compound; symmetry; system; theory; remark; result; observed
orthorhombic PbMg3S2Se2; Cmm2; at the lattice parameters of CdMg3S2Se2; AM05; -; theoretical energy gap 1.18 eV; -
1T-RhTe2; P-3m1; -2.4% biaxial strain in the (0001) plane; PBEsol; -; "mean density of states in a window of roughly ±0.2 eV centred on EF 0.500 states/eV per atom; average Fermi velocity 6.683 10⁵ m/s; strain energy Es 12.15 meV atom⁻¹; average in-plane stress (tensile positive) -3.584 GPa"; -
cubic BaSrTi2O6; Fm-3m; +3.38% shear deformation between [001] and [110]; WC; -; conduction-band effective mass 0.58 m0; -
orthorhombic Cr2MoO9; Cmmm; -; PBE+rVV10L; -; theoretical energy gap 0.00 eV; -
YScInN3; Cmcm; -; PBE; doubtful: it includes the strain energy of another functional's geometry; energy relative to the ordered I4mm structure -4.162 meV atom⁻¹; -
rhombohedral C; R-3m; initialized in form 1 of R-3m; rev-vdW-DF2; doubtful: the cell is unstable against strain in DFT; "elastic stiffness constant C11 1026 GPa; elastic stiffness constant C12 184.9 GPa; elastic stiffness constant C13 -4.71 GPa; elastic stiffness constant C33 37.89 GPa; elastic stiffness constant C44 -33.27 GPa"; -
rhombohedral KNCO; R3m; -; PBEsol; without LO-TO splitting; maximum zone-center phonon frequency (no LO-TO splitting) 2232 cm⁻¹; -
tetragonal ordered Mg0.5Zn0.5Se; P-4m2; -; MACE-MPA-0+D3(BJ) (machine-learned potential); -; volume per atom 24.4 Å³/atom; -
trigonal HfSSe; P3m1; biaxial ε∥ = +1.5%, (0001) plane; PET-OMAD-S+D3(BJ) (machine-learned potential); -; volume per atom 21.8 Å³/atom; -
Sn2ZnO3; -; 2D slab, +2% in-plane biaxial strain; PET-OMAD-S (machine-learned potential); -; lowest ω_opt(Γ) (< 0 if imaginary) 37.06 cm⁻¹; -
monoclinic TiHf2SiO8; Pm; -; rSCAN; doubtful: it includes the strain energy of another functional's geometry; enthalpy of formation -3.42 eV atom⁻¹; -
cubic BAs; F-43m; -; GFN1-xTB (tight binding); -; volume per atom 13.1 Å³/atom; volume = 13.63 Å³/atom (diffraction)